DFT results

1. monoclinic NaSiO(AsO₄) (C2/c, monoclinic): r²SCAN magnetic moment 0.00 Bohr magnetons per atom
2. rhombohedral InCr(BO₃)₂ (R3̄, rhombohedral): r²SCAN+U density 4.94 g/cm^3, energy relative to competing phases -1 meV atom⁻¹
3. tetragonal Mn₇O₈ (I4̄, tetragonal): r²SCAN+U density 4.36 g/cm^3, energy relative to competing phases 184 meV atom⁻¹
4. Ca2Bi4O7I2 (Cmm2): r²SCAN+rVV10 calculated VBM–CBM gap 1.35 eV
5. tetragonal AcAl₂Sn₂ (I4/mmm, tetragonal): r²SCAN density 6.45 g/cm^3, energy relative to competing phases 155 meV atom⁻¹, E_coh per atom 3.69 eV atom⁻¹, DOS at the Fermi level 0.52 per eV per atom
6. monoclinic Li₃TaO₄ (trilithium tantalate) (C2/c, monoclinic): r²SCAN density 5.95 g/cm^3, energy relative to competing phases 9 meV atom⁻¹, E_coh per atom 5.71 eV atom⁻¹
7. orthorhombic Na₂CrO₄ (sodium chromate(VI)) (Cmcm, orthorhombic): r²SCAN energy cost of O₂ loss 3.89 eV per molecule, mass loss as O₂ in the first decomposition step 9.9 %
8. PrAlSi (I41md), no spin: GGA-PBE (remark: 4f levels left out) calculated VBM–CBM gap 0.00 eV
9. orthorhombic YbLuGa₄ (Pmmn, orthorhombic): r²SCAN formation enthalpy -0.63 eV atom⁻¹
10. rhombohedral K₂Ni₃O₂(AsO₄)₂ (R3̄m, rhombohedral): r²SCAN+U density 3.53 g/cm^3, energy relative to competing phases 51 meV atom⁻¹, DOS at the Fermi level 0.16 per eV per atom
11. Na8Tl3In3Ga2 (R3m): r²SCAN magnetic moment 0.00 Bohr magnetons per atom
12. orthorhombic Sc₃NiC₄ (Immm, orthorhombic): GGA-PBE incompressibility 174 GPa
13. trigonal Hf₆C (P3̄1m, trigonal): r²SCAN magnetic moment 0.00 Bohr magnetons per atom
14. monoclinic ordered Rb₀.₅Li₀.₅AlSe₂ (Cc, monoclinic): PBE0 mean atomic volume 27.6 Å³ per atom
15. monoclinic Rb₂V₂O₅ (C2/m, monoclinic): r²SCAN+rVV10 density 4.16 g/cm^3, energy relative to competing phases 24 meV atom⁻¹, E_coh per atom 5.39 eV atom⁻¹
16. alpha-PbO2-type SnO2 (Pbcn): GGA-PBE incompressibility 168 GPa [experiment: bulk modulus = 199 GPa (powder, X-ray diffraction in a diamond anvil cell)]
17. rhombohedral Li₄Ni₃GaGe₂ (R3m, rhombohedral): r²SCAN density 5.55 g/cm^3, energy relative to competing phases 40 meV atom⁻¹, E_coh per atom 3.44 eV atom⁻¹, DOS at the Fermi level 0.38 per eV per atom
18. hexagonal NaBaTa₂O₆ (P6₃/mmc, hexagonal): r²SCAN density 7.57 g/cm^3, energy relative to competing phases 66 meV atom⁻¹, E_coh per atom 6.58 eV atom⁻¹, DOS at the Fermi level 0.19 per eV per atom
19. rocksalt calcium monotelluride, spin polarisation off: r²SCAN mean atomic volume 32.5 Å³ per atom [experiment: CaTe (Fm-3m): volume = 31.93 Å³/atom (diffraction)]
20. orthorhombic CsTaSe₃ (Pna2₁, orthorhombic): r²SCAN+rVV10 calculated VBM–CBM gap 0.12 eV
21. UHf2Mo2 (R-3m): GGA-PBE formation enthalpy 0.10 eV atom⁻¹
22. orthorhombic CsMgFeSe₂S (Cmcm, orthorhombic): r²SCAN+rVV10 mean atomic volume 26.4 Å³ per atom
23. hexagonal Mo₃Se₄ (P6₃/m, hexagonal): r²SCAN (remark: the magnetic order is undecided) magnetic moment 0.20 Bohr magnetons per atom
24. rhombohedral NaMnTiCl₇ (R3, rhombohedral): GGA-PBE magnetic moment 0.00 Bohr magnetons per atom